First-principles data

DFT (LDA) predicts that the (001) surface of GeSiO4 (P21) (14.0 Å film) has a conduction band minimum below the vacuum level of 5.6 eV.

DFT (LDA) predicts that AlB2-type CrB2 (P6/mmm) has a density of electronic states g(E) within roughly 0.4 eV on either side of the Fermi level of 0.759 states/eV per atom, a spin polarization around the Fermi energy of 44.93 % and a maximum atom-resolved spin moment of 0.691 Bohr magnetons. As measured, it has an ordered moment of 0.5 μB (hexagonal C32 (AlB2-type), single crystal, for Cr, neutron scattering).